DFT results

PBE+D3(BJ) predicts that rhombohedral PbTiBr$_6$ (R3, No. 146) has a calculated bandgap of 1.44 eV.
GGA-PBE gives Ti4GeSi (P-6m2) an average volume per atom of 15.5 A^3/atom.
r2SCAN meta-GGA gives InSn3 (Fm-3m) an average DOS within approximately ±0.2 eV of the Fermi level of 0.571 states/eV per atom.
PW91 predicts that hexagonal HfMoN$_2$ (P$\bar{6}$, No. 174) has a formation enthalpy of -1.27 eV atom⁻¹.
DFT-LDA predicts that TaCrMo2N4 (P-6m2) (-0.75% uniaxial strain along [11-20]) has an average DOS within approximately ±0.2 eV of the Fermi level of 0.457 states/eV per atom.
HSE06 hybrid DFT predicts that a freestanding sheet of TiSnTeSSe$_2$ (biaxial strain ε$_∥$ = +2%) (remark: doubtful: the step to a band edge, which was taken from another method's bands, may not hold here) has a calculated minimum vertical band gap of 0.444 eV.
GGA-PBE gives ramsdellite MnO2 (Pnma) (+3% biaxial strain in the (001) plane, other dimensions held) a hole conductivity effective mass (directional harmonic mean) of 2.285 mₑ, a maximum local spin moment of 2.665 μ_B, a total energy per atom referenced to zero strain of 22.86 meV per atom and a ⟨σ$_∥$⟩ (tension positive) of 11.77 GPa. Experimentally, unstrained MnO2 (P42/mnm) has an ordered moment of 2.34 μB (for Mn).
DFT-LDA gives Pb2Hg3Se5 (I-4m2) a CBM effective mass of 0.23 mₑ.
GW (G0W0@PBE) gives hexagonal La$_2$SSe$_2$ (P$\bar{6}$m2, No. 187) (+2.4% biaxial strain parallel to (10$\bar{1}$0)) a calculated minimum vertical band gap of 2.474 eV.
GGA-PBEsol predicts that chalcopyrite CuAlSe$_2$ (I$\bar{4}$2d, No. 122) has an average volume per atom of 21.3 A^3/atom. Experiment gives it a volume of 21.54 Å³/atom (diffraction).
r2SCAN meta-GGA predicts that tetragonal Pb$_2$SbTaO$_6$ (P4/mmm, No. 123) (pressure: 8 GPa) has an average volume per atom of 13.5 A^3/atom.
LAK predicts that trigonal InScMn$_2$O$_6$ (P$\bar{3}$m1, No. 164) (-3.6% biaxial strain parallel to (0001)) (remark: doubtful) has an average DOS within approximately ±0.2 eV of the Fermi level of 0.150 states/eV per atom and a spin polarization near E$_F$ of 95.36 %.
AM05 gives trigonal NbMoN$_2$ (P$\bar{3}$m1, No. 164) (-1% biaxial strain parallel to (0001)) a calculated bandgap of 0.00 eV.
GGA-PBE predicts that YLaCl6 (P-6) (+2% biaxial strain in the (0001) plane) has a total energy per atom referenced to zero strain of 1.878 meV per atom and a ⟨σ$_∥$⟩ (tension positive) of 0.548 GPa.
CHGNet 0.3.0 (machine-learned potential) gives crednerite CuMnO$_2$ (remark: not the ground state) an average volume per atom of 12.1 A^3/atom. In the lab, CuMnO2 (C2/m) shows a volume of 11.38 Å³/atom (diffraction).
optB88-vdW gives hexagonal TiNbN$_2$ (P$\bar{6}$m2, No. 187) an average volume per atom of 10.5 A^3/atom.
GGA-PBE predicts that rhombohedral Ba$_2$BiTaO$_6$ (+2% biaxial strain parallel to (0001)) has a strain perpendicular to the (0001) plane of -1.710 %.
GGA-PBEsol predicts that monoclinic Ge$_3$Si$_3$N$_8$ (Cc, No. 9) (shear strain of +3% between the [010] and [001] directions) has a mean NN distance of 1.769 angstrom, a shortest Si nearest-neighbour distance of 1.737 angstrom and a d$_{max}$ from Si to its first coordination shell of 1.789 angstrom.
SevenNet-0 (machine-learned potential) predicts that Li2InFeO4 (I-4m2) has a G$_{VRH}$ of 54.66 GPa, a polycrystalline Young's modulus (Hill) of 138.8 GPa, a c$_{11}$ of 198.5 GPa, a c$_{12}$ of 112.6 GPa, a c$_{13}$ of 67.76 GPa and a c$_{33}$ of 99.05 GPa.
rVV10 predicts that ZnSb2P2I2 (R3m) has an average volume per atom of 30.5 A^3/atom.
HSE06 hybrid DFT gives rhombohedral Ge$_9$Si (R3m, No. 160) a calculated bandgap of 0.89 eV.
r2SCAN meta-GGA gives La2C3 (I-43d) (-0.8% biaxial strain in the (001) plane) an average DOS within approximately ±0.4 eV of the Fermi level of 0.622 states/eV per atom.
SevenNet-0+D3(BJ) (machine-learned potential) gives tetragonal YSc$_2$AlN$_4$ (I$\bar{4}$m2, No. 119) (+1.5% [100] uniaxial strain, lateral dimensions fixed) a total energy per atom referenced to zero strain of 2.600 meV per atom and a stress along the uniaxial loading direction (positive for tension) of 4.675 GPa.
r2SCAN meta-GGA gives orthorhombic TaGeSi (Fdd2, No. 43) a mass density of 10.12 g cm⁻³, a mean NN distance of 2.565 angstrom, a unit-cell edge length a of 4.866 angstrom, a b-axis length of 8.694 angstrom, a c of 8.743 angstrom and a mean distance d$_{avg}$ of the 10 nearest atoms from the Ta site of 2.772 angstrom.
PW91 gives a sheet of W3MoS7Te (+1.2% biaxial strain in its plane) (remark: doubtful) an E$_{vac}$ − E$_{VBM}$ of 5.25 eV.
PBE+D4 predicts that CaCd2ZnO4 (Pm) has a hole conductivity effective mass (directional harmonic mean) of 0.516 mₑ.
GGA-PBE gives beta-GaAlO3 (C2/m) (+3% uniaxial strain along [010], other dimensions held) a CBM effective mass of 0.30 mₑ.
PBE+U predicts that monoclinic Mn$_2$Ti$_2$O$_7$ (C2/m, No. 12) has a formation enthalpy of -2.74 eV atom⁻¹.
r2SCAN meta-GGA gives a sheet of WNbTe4 (strained +2% along both in-plane axes) an average DOS within approximately ±0.2 eV of the Fermi level of 0.484 states/eV per atom and a mean in-plane stress (σ$_{xx}$ + σ$_{yy}$)/2 (negative in compression) of 1.649 N/m.
CHGNet 0.3.0+D3(BJ) (machine-learned potential) gives hexagonal InTe (P6$_3$/mmc, No. 194) (ε_[11$\bar{2}$0] = +1.6%, uniaxial) (remark: without LO-TO splitting) a highest Γ-point phonon frequency of 175 cm^-1.
PET-OMat-S (machine-learned potential) predicts that orthorhombic Ta$_3$Hf$_4$TiSi$_8$ (Pmm2, No. 25) has an average volume per atom of 16.8 A^3/atom.
PBEsol+D3 predicts that a freestanding sheet of CuSn$_3$O$_4$ (uniaxial strain of +3% in the sheet plane, transverse to the shortest primitive vector) has an average DOS within approximately ±0.2 eV of the Fermi level of 0.287 states/eV per atom and a maximum local spin moment of 0.009 μ_B.